First-principles data

[WC] low cristobalite (SiO2): formation energy from the elements = -2.8 eV per atom; vs experiment: formation enthalpy -907.6 kJ/mol (low-cristobalite, 298 K)
[optB86b-vdW] ordered Zr0.5Ti0.5Ge in Pmma (remark: doubtful: it includes the strain energy of another functional's geometry): formation energy from the elements = -0.6 eV per atom
[PBEsol] NbNiGe2Si2 in C2: formation energy from the elements = -0.1 eV per atom
[MACE-MPA-0 (machine-learned potential)] ordered Mg0.25Cd0.5Zn0.25O in P3m1: formation energy from the elements = -1.6 eV per atom
[PBE] GePSe3 in P2_1/c: formation energy from the elements = -0.1 eV per atom
[PBE+U] KEuFe4As4 in P4/mmm: formation energy from the elements = -0.4 eV per atom
[PET-OMat-S (machine-learned potential)] ordered Ta1.5Nb0.5S5 in P4mm: formation energy from the elements = -0.5 eV per atom
[r²SCAN] cubic Laves phase ZrMn2, moments aligned ferromagnetically (remark: doubtful: it includes the strain energy of another functional's geometry): formation energy from the elements = 0.0 eV per atom; vs experiment: ZrMn2 (P63/mmc): formation enthalpy -74.1 kJ/mol (powder, high-temperature direct synthesis calorimetry)
[WC] FeCo2B in Pnma (remark: doubtful: it includes the strain energy of another functional's geometry): formation energy from the elements = -0.2 eV per atom
[r²SCAN] ordered Sn0.25Ge0.75Se in Pm (remark: doubtful: it includes the strain energy of another functional's geometry): formation energy from the elements = -0.2 eV per atom
[AM05] WMoRh6 in P-6m2 (remark: doubtful: it includes the strain energy of another functional's geometry): formation energy from the elements = -0.3 eV per atom
[WC] NaBiHf2O6 in P4/mmm: formation energy from the elements = -2.7 eV per atom
[optB88-vdW] Al3Sb2As in I-4m2: formation energy from the elements = -0.4 eV per atom
[PET-OMat-S (machine-learned potential)] InBPAs in Pmm2: formation energy from the elements = 0.1 eV per atom
[PBE+U] SrInMnO4 in Pnma: formation energy from the elements = -2.0 eV per atom
[MACE-MPA-0 (machine-learned potential)] BiCu in P6_3/mmc: formation energy from the elements = 0.1 eV per atom